| compound | symmetry | case | lab value | method | remark | result |
|---|---|---|---|---|---|---|
| YScInN3 | Pm | - | - | r2SCAN | - | V/N 13 Å^3/atom |
| CuOSY | #25 | +1.6% biaxial strain parallel to (001) | - | MACE-MPA-0 (machine-learned potential) | - | strain-induced change in total energy 4.950 meV/atom; mean in-plane stress σ_∥ (positive = tensile) 2.871 GPa |
| AlLaO6PbTi | #131 | -3% biaxial strain parallel to (001) | - | PBEsol | - | m_h* (harmonic average over directions) 0.678 m₀; strain-induced change in total energy 25.70 meV/atom; mean in-plane stress σ_∥ (positive = tensile) -12.50 GPa |
| ordered GaP0.6As0.4 | #160 | - | - | r2SCAN+D4 | - | V/N 21 Å^3/atom |
| α-cristobalite silicon dioxide | #96 | - | SiO2 (amorphous, fused silica): band gap = 8.9 eV | PBEsol | - | calculated bandgap 5.5 eV |
| CoMnO6Sr2 | #225 | -1.6% axial strain in the [110] direction | - | PBE | - | density of states within about 0.2 eV of the Fermi energy 0.752 states/eV per atom; degree of spin polarisation around E_F -14.22 %; largest single-site spin moment (m_max) 2.741 μ_B; strain-induced change in total energy 2.199 meV/atom; σ_uniaxial (tensile > 0) -3.618 GPa |
| Pt2Pd4Ge2Si | Pm | - | - | PET-OMat-S (machine-learned potential) | - | enthalpy of formation -0.5 eV atom⁻¹ |
| Ba2O6SnZr | #225 | 8 GPa | - | PET-OMat-S (machine-learned potential) | - | V/N 14 Å^3/atom |
| RuSi2 | #225 | using the NiSi2 cell parameters | - | PET-MAD-S 1.6 (machine-learned potential) | - | elastic stiffness coefficient c11 349.2 GPa; elastic stiffness coefficient c12 311.1 GPa; elastic stiffness coefficient c44 -11.94 GPa |
| ordered Mg0.2Cd0.2Zn0.6S | #160 | - | - | PET-MAD-S 1.6 (machine-learned potential) | - | enthalpy of formation -1.1 eV atom⁻¹ |
| NbSe2 | P63/mmc | - | - | GFN1-xTB (tight binding) | - | lowest optical phonon frequency at Γ (imaginary shown as negative) 14.04 1/cm |
| TlPbI3 (thallium lead iodide) | #221 | - | TlPbI3 (Cmcm): band gap = 2.25 eV (single crystal) | PBE0 | - | calculated minimum direct band gap 2.629 eV |
| Ag6Cr2O8BrCl | P4mm | - | - | revTPSS | doubtful: it includes the strain energy of another functional's geometry | enthalpy of formation -0.7 eV atom⁻¹ |
| Co2CuRu | #44 | -4.5% axial strain in the [010] direction | - | SCAN | - | density of states within about 0.2 eV of the Fermi energy 0.811 states/eV per atom; average Fermi velocity 2.990 10⁵ m/s; degree of spin polarisation around E_F -37.66 %; largest single-site spin moment (m_max) 1.811 μ_B |
| MgSiN2 | R3m | - | - | vdW-DF-C09 | - | V/N 11 Å^3/atom |
| TiO2 (titania) | #154 | +0.8% biaxial strain parallel to (0001) | - | Buckingham (force field) | - | strain-induced change in total energy 0.322 meV/atom; mean in-plane stress σ_∥ (positive = tensile) 0.287 GPa |
| Li4OS | P-43m | - | - | PBEsol | - | mass per unit volume 1.236 g/cm³; mean nearest-neighbour (NN) spacing 1.846 Å; lattice parameter a 4.670 Å; avg. NN distance at the Li site (2 neighbors) 2.022 Å |
| CoCrCu2O4 | #12 | - | - | r2SCAN | - | largest single-site spin moment (m_max) 2.890 μ_B |
| Fe2Si | P63/mmc | on the lattice of Fe2Ge | - | BLYP | - | density of states within about 0.2 eV of the Fermi energy 0.984 states/eV per atom; degree of spin polarisation around E_F -44.09 %; largest single-site spin moment (m_max) 2.186 μ_B |
| CoHg3O4 | #8 | - | - | PBEsol | - | density of states within about 0.4 eV of the Fermi energy 0.373 states/eV per atom; largest single-site spin moment (m_max) 1.604 μ_B |
| CuRh | #187 | +1% biaxial strain parallel to (0001) | - | CHGNet 0.3.0 (machine-learned potential) | - | strain-induced change in total energy 2.251 meV/atom; mean in-plane stress σ_∥ (positive = tensile) 2.515 GPa |
| ordered Sn0.125Si0.375Ge0.5 | #215 | -2.25% biaxial strain in (111), no Poisson relaxation | - | PBEsol | - | mean nearest-neighbour (NN) spacing 2.403 Å; minimum first-shell distance around Ge 2.383 Å; maximum first-shell Ge–neighbour separation r_max 2.546 Å |
| Fe7Pt | Cmmm | - | - | PET-OMat-S (machine-learned potential) | - | enthalpy of formation 0.0 eV atom⁻¹ |
| ordered Si0.5Ge0.5 | #11 | +2.4% biaxial strain parallel to (001) | - | PBE | - | lattice parameter a 5.733 Å; b-axis lattice constant 4.069 Å; c-axis length 7.871 Å; mass per unit volume 3.644 g/cm³; mean nearest-neighbour (NN) spacing 2.416 Å; minimum first-shell distance around Si 2.384 Å |
| AgAlCuPd | #216 | - | - | PBEsol | - | bulk elastic modulus 154 GPa |
| Co3MnNi | #160 | 6 GPa | - | r2SCAN | - | density of states within about 0.2 eV of the Fermi energy 0.933 states/eV per atom; degree of spin polarisation around E_F -39.66 %; largest single-site spin moment (m_max) 2.588 μ_B |
| ordered Ge0.25Si0.75 | #51 | - | - | LDA | - | calculated minimum direct band gap 0.494 eV |
| ordered In0.75Ga0.25As0.75Sb0.25 | #38 | - | - | MACE-MPA-0 (machine-learned potential) | - | lowest optical phonon frequency at Γ (imaginary shown as negative) 37.55 1/cm |
| Al3B3N4P2 | #8 | - | - | PBEsol | - | calculated minimum direct band gap 1.581 eV |
| Al2MnTe4 | #121 | applied [001]–[100] shear of +5.4% | - | PBEsol | - | m_h* (harmonic average over directions) 0.714 m₀; largest single-site spin moment (m_max) 4.119 μ_B |
| ordered Sn0.125Si0.875 | #146 | using the GeSi7 cell parameters | - | CHGNet 0.3.0 (machine-learned potential) | - | lowest optical phonon frequency at Γ (imaginary shown as negative) 79.98 1/cm |
| TaMnRuAl | F-43m | -0.5% biaxial strain in the (001) plane | - | vdW-DF-cx | - | V/N 14 Å^3/atom |